Simulation summary

| compound | space group | system | experiment | theory | remark | calculated smallest valence-to-conduction band separation at the same k-point [eV] |
|---|---|---|---|---|---|---|
| CaMn2O4 | Pbcm | - | - | BLYP | - | 1.96 |
| Ni₃TeO₆ | #146 | structure from r2SCAN with a Hubbard U correction | optical gap 2.6 eV (roughly, the onset of strong interband transitions, at 4.2 and 300 K, from optical transmittance, on a single crystal) | LAK | - | 2.13 |
| LiZnPO4 | Cc | - | - | revPBE+D3 | - | 4.50 |
| beta-FeSO₄ | - | - | - | DFT-HSE06 | - | 4.06 |
| alpha-MgH₂ | - | - | - | DFT-PBE | - | 4.54 |
| orthorhombic PdSe2 | Pbca | - | - | DFT-r2SCAN | - | 0.88 |
| Li2ZnGe | F-43m | - | - | DFT-r2SCAN | - | 0.97 |
| Na₂B₈O₁₃ | #14 | - | - | BEEF-vdW | - | 5.59 |
| demicheleite-(Br) (BiSBr) | #62 | lattice parameters and atomic positions from r2SCAN+rVV10 | BiSBr (Pnma): smallest direct gap 2.03 eV (film, photothermal deflection spectroscopy) | r2SCANh | - | 2.90 |
| α-TeO₂ | - | - | smallest direct gap 3.79 eV (alpha-TeO2 (paratellurite), powder, diffuse reflectance spectroscopy) | rVV10 | - | 2.85 |
| KFeO2 | Pbca | - | - | MS2 | - | 2.46 |
| SmBiW₂O₉ | #62 | using the r²SCAN-relaxed structure | - | LAK | 4f levels left out | 3.83 |
| CdSiP₂ chalcopyrite | - | using the r²SCAN-relaxed structure | smallest direct gap 2.75 eV (chalcopyrite, 300 K, A, B, C transitions unresolved, electroreflectance) | G0W0 from PBE | - | 1.99 |
| CsCu2I3 | Cmcm | - | - | HSEsol | - | 3.18 |
| bertrandite Be₄Si₂O₇(OH)₂ | - | - | - | vdW-DF-cx | - | 6.17 |
| zinc-blende BP | - | using the r²SCAN-relaxed structure | BP (F-43m): smallest direct gap 4.25 eV (film, photo- and electroreflectance) | G0W0 from PBE | - | 4.39 |
| HgIn2Te4 | I-42m | - | band gap 0.9 eV (defect stannite, single crystal, 300 K, direct, E perpendicular to c, electroreflectance) | HSEsol | - | 1.17 |
| BiPS4 | Ibca | - | - | r2SCAN0 | - | 3.38 |
| K₃CdB₅O₁₀ | #14 | using the r²SCAN-relaxed structure | - | B3LYP | it relaxed far from the starting structure | 5.99 |
| β-HfB₂O₅ | - | - | - | r2SCAN0 | - | 7.59 |
| AsSeI | #14 | - | - | r2SCANh | - | 2.47 |
| LiBaB₉O₁₅ | #167 | using the r²SCAN-relaxed structure | - | mTASK | - | 9.66 |
| NaCrSi₂O₆ | #15 | - | - | BEEF-vdW | - | 2.22 |
| chalcopyrite CuGaS₂ | - | using the r²SCAN-relaxed structure | band gap 2.4 eV | DD-RSH-CAM with spin-orbit coupling | - | 2.76 |
| chalcopyrite CuFeS₂ | - | using the r²SCAN-relaxed structure | CuFeS2 (I-42d): smallest direct gap 0.76 eV (film, spectroscopic ellipsometry) | B3LYP | - | 1.90 |
| Mn₃Al₂Si₃O₁₂ garnet | - | - | - | HSE06+D3 | D3 may have made this false | 5.55 |
| alpha-Bi₂O₃ | #14 | using the r²SCAN-relaxed structure | Bi2O3 (β, tetragonal, P-421c): band gap 2.58 eV | r2SCANh | - | 3.60 |
| Mn3O4 | I41/amd | on the r2SCAN+U structure | - | B3LYP | - | 3.06 |
| cubic RbBH₄ | #216 | - | - | B3LYP | - | 7.79 |
| Ga₄SnS₇ | #7 | using the r²SCAN-relaxed structure | band gap 3.1 eV (monoclinic) | G0W0 from r2SCAN | - | 3.96 |
| Ag2MoO4 | Fd-3m | - | optical gap 3.38 eV (the highest of five samples, the lowest being 3.30 eV, at an unstated temperature, by diffuse reflectance, on a powder) | revPBE | - | 2.04 |
| ZrW₂O₈ | #198 | using the r²SCAN-relaxed structure | band gap 4.0 eV (powder) | G0W0 from r2SCAN | - | 6.07 |